DFT results

- L12 Fe3Ge, uniaxially strained by +1% along [001]: MACE-MPA-0 (machine-learned potential) cell volume per atom 12.2 A^3/atom [lab value: unstrained Fe3Ge (P63/mmc): volume 12.21 Å³/atom (diffraction)]